| Crystal | Space group | Case | Theory | Volume per atom [Å³/atom] | measured |
|---|---|---|---|---|---|
| cubic Ba2ZrTiO6 | Fm-3m, #225 | at 5 GPa | LDA | 13 | - |
| MgZn3O4 | I-42m | +1.5% biaxial strain in the (100) plane | PBE | 12 | - |
| tetragonal CuMnSb | I-4m2, #119 | under uniaxial strain of -1% in the [110] direction | PET-OMat-S (machine-learned potential) | 19 | - |
| Cs2ZrCl3Br3 | R3m | at 3 GPa | PBEsol | 28 | - |
| Ca2AuAg | Fm-3m | - | PBE | 25 | - |
| trigonal ReMoS2Te2 | P3m1, #156 | - | PBE+D3(BJ) | 20 | - |
| orthorhombic Au3TaS2Te2 | Cmm2, #35 | -2.4% isotropic strain within the (010) plane | LDA | 26 | - |
| matlockite-type samarium oxychloride | - | - | PBEsol | 17 | volume 17.76 Å³/atom (diffraction) |
| trigonal InGaAl4N6 | P3m1, #156 | +0.75% isotropic strain within the (0001) plane | PET-OMat-S (machine-learned potential) | 12 | - |
| In4NP3 | Amm2 | - | PET-OMAD-S (machine-learned potential) | 23 | - |
| IrMn | P4/mmm | +2.4% biaxial strain in the (001) plane | SCAN | 13 | unstrained IrMn (P4/mmm): volume 13.53 Å³/atom (diffraction) |
| monoclinic Cs3KAg2Sb2 | Pm, #6 | - | PBE | 42 | - |
| monoclinic MgZnGe2O4 | Pm, #6 | Pm-ordered, unlike-pair fraction 58% | r2SCAN | 14 | - |
| hexagonal niobium phosphide (NbP) | P-6m2, #187 | - | rSCAN | 16 | - |
| tetragonal PbSrTi2O6 | P4/mmm, #123 | - | PBEsol | 12 | - |
| rhombohedral InAlO3 | R-3, #148 | - | PBEsol | 11 | - |